Computed values

When Ti2MoPt (Fm-3m) is calculated with r2SCAN, the V/N is 15 A^3/atom.
When Y$_3$Mg$_3$PtCuAu (#174) is calculated with r2SCAN, the plasma frequency ω$_p$ is 4.01 eV, the Fermi-surface rms average of v$_F$ is 4.16 ×10⁵ m/s, the product of electrical resistivity ρ and carrier mean free path λ is 13.9 ×10⁻¹⁶ Ω m², the lowest Drude plasma frequency is 3.43 eV, the maximum plasma frequency is 4.99 eV and the best-axis ρλ is 8.86 ×10⁻¹⁶ Ω m².
We ran r2SCAN on Mg$_5$Pt$_6$Ge (#65) and found that its width of the energy range where the principal components of Re ε differ in sign is 0.00 eV and its avg. Im ε$_{inter}$ for λ from 800 to 2500 nm is 30.
When Pt$_3$IrO$_8$ (#186) is calculated with r2SCAN, the ratio of bulk to shear moduli (K/G) is 2.38, the compressional wave velocity is 4.70 km s⁻¹, the transverse speed of sound is 2.44 km s⁻¹, the Debye-averaged speed of sound is 2.73 km s⁻¹, the T$_D$ is 356 K and the minimum lattice thermal conductivity is 1.0 W/m-K.
When SrAg2Zn2 (I4/mmm) is calculated with r2SCAN, the real part of the dielectric constant at a wavelength of 633 nm is -16 and the imaginary part of the dielectric constant at a wavelength of 633 nm is 11.
We ran r2SCAN on ScTi$_2$W (#123) and found that its lightness in the CIE L*a*b* color space is 77, its CIE a* is 0.00, its yellowness (b*) is 1 and its chroma in the CIE L*a*b* colour space is 1.
We ran r2SCAN on Ba$_2$Mg$_2$SnSi (#99) (remark: metallic, and in good metals electrons carry most of the heat) and found that its ratio of bulk to shear moduli (K/G) is 1.44, its compressional wave velocity is 3.97 km s⁻¹, its transverse speed of sound is 2.38 km s⁻¹, its Debye-averaged speed of sound is 2.63 km s⁻¹, its T$_D$ is 250 K and its minimum lattice thermal conductivity is 0.49 W/m-K.
We ran r2SCAN on SrGeIrO$_6$ (#163) and found that its electron effective mass m* is 2.20 m_0.
We ran HSE06 on Bi$_2$InS$_4$ (#55) and found that its calculated band gap with SOC is 0.00 eV.
We ran r2SCAN on Dy$_2$Co$_2$Al (#71) and found that its avg. spin mag. moment per Co (own + induced) is 0.74 μB.
When Si(NH$_3$)$_2$F$_4$ (#14) is calculated with r2SCAN+rVV10, the occupation n_2p per F atom is 5.7 and the occupied F 2p band center relative to the valence band maximum is -1.92 eV.
When NaAsSe2 (Pc) is measured, the volume is 25.47 Å³/atom (100 K, diffraction). When γ-NaAsSe2 (Pc) is calculated with r2SCAN+rVV10, the V/N is 26 A^3/atom.